According to SCAN0, Al3 In1 N6 Sc2 (P-3m1) (+0.8% biaxial strain in the (0001) plane) has a theoretical band gap of 3.41 eV.
According to DFT-r2SCAN, Al2 As1 In2 P3 (R3m) has a theoretical band gap of 1.30 eV.
At the DFT-HSE06 level, Al1 As4 In4 P1 (Imm2) (+3% uniaxial strain along [100]) shows a theoretical band gap of 0.82 eV.
At the vdW-DF2 level, Be2Zn3CdSe2Te4 (C2) shows a theoretical band gap of 0.78 eV.
According to r2SCAN+D3(BJ)-ATM, Ruddlesden–Popper Sr3Ti2O7 (I4/mmm) (+1.6% biaxial strain in the (001) plane, other dimensions held) has a theoretical band gap of 2.26 eV. Measurements on unstrained Sr3Ti2O7 (I4/mmm) find a band gap of 3.44 eV (powder, 295 K, diffuse reflectance).
At the PBEsol+DMFT level, Mo1 P2 V1 (Pmm2) (3 + 3 superlattice) shows a theoretical band gap of 0.00 eV.
At the DFT-HSE06 level, scheelite-type LuVO4 (I41/a) shows a theoretical band gap of 4.18 eV. Measurements on LuVO4 (I41/amd) find a band gap of 3.76 eV (optical absorption).
According to rVV10, Mo1 S3 Te1 W1 (P3m1) (remark: doubtful: the gap is so narrow that the bands may be crossed or inverted) has a theoretical band gap of 0.10 eV.
According to DFT-HSE06, Au1 Mo1 Ti1 (P4/nmm) (on the lattice of TiNbAu) has a theoretical band gap of 0.00 eV.
According to HISS, C9 Si1 Sn2 (P3m1) has a theoretical band gap of 0.00 eV.
According to DFT-r2SCAN, Al2 N4 Sn1 Zn1 (Pm) has a theoretical band gap of 1.23 eV.
According to HISS, Cl1 N3 Pb1 (P2_1/m) (+2.4% uniaxial strain along [001]) has a theoretical band gap of 4.14 eV.
According to HSE03, Zr4GaSnC2 (P-6m2) has a theoretical band gap of 0.00 eV.
At the HSEsol level, monoclinic Ag2CO3 shows a theoretical band gap of 1.80 eV. Experiment gives Ag2CO3 (P21/m) a band gap of 2.36 eV (monoclinic, powder, UV-vis diffuse reflectance).
At the HISS level, Al2 O4 Zn1 (Cmcm) shows a theoretical band gap of 6.91 eV.
At the DFT-HSE06 level, Ag3 Pt1 (Pm-3m) (+3% uniaxial strain along [111], other dimensions held) shows a theoretical band gap of 0.00 eV.
At the DFT-HSE06 level, O4 Pb1 Sr3 (Amm2) (+4.5% biaxial strain in the (100) plane, other dimensions held) shows a theoretical band gap of 2.95 eV.
At the DFT-r2SCAN level, spinel ZnGa2O4 shows a theoretical band gap of 3.24 eV.
At the vdW-DF-cx level, S4 Se2 Ti3 (Cm) shows a theoretical band gap of 0.00 eV.
According to r2SCAN+rVV10, Ca3 Cu2 P4 Zn2 (P-3m1) has a theoretical band gap of 0.16 eV.
According to DFT-PBEsol, C2 N4 Ru3 Ti3 (P3m1) has a theoretical band gap of 0.00 eV.
At the DFT-HSE06 level, TiPt4Al3 (P4/mmm) (on the lattice of TiRh4Al3) shows a theoretical band gap of 0.00 eV.
At the DD-r2SCANH level, F4 Si1 (I-43m) (at 4 GPa) shows a theoretical band gap of 15.12 eV.
According to WC, Al1 H1 O3 Sr2 (I4mm) has a theoretical band gap of 3.69 eV.